DFT results

crystal	symmetry	case	theory	calculated energy gap [eV]	observed
Ti4Nb2C3N3	Pm, monoclinic	-	WC	0.0	-
stishovite (SiO2)	P42/mnm	(100) surface, 10.5 Å film	DFT (LDA)	4.5	bulk SiO2 (P42/mnm): optical gap = 8.75 eV (single crystal, 290 K, optical absorption threshold)
BP	P6_3/mmc, hexagonal	2D sheet, 2-layer-thick film	DFT (LDA)	0.3	bulk BP (adamantine, F-43m): band gap = 2.0 eV (300 K)
CsCl-type LiHg	Pm-3m	(110) surface, 9.2 Å film	DFT (LDA)	0.0	-